Computed values

Compound, Space group, Case, Method, Cell volume per atom [Å^3/atom], measured
ordered Mg₀.₂₅Zn₀.₇₅S, No. 156, -0.75% (0001) biaxial strain, PBE, 21, -
LiNbO₃, No. 12, -, PBEsol, 12, "LiNbO3 (R3c): volume 10.62 Å³/atom (300 K, diffraction)"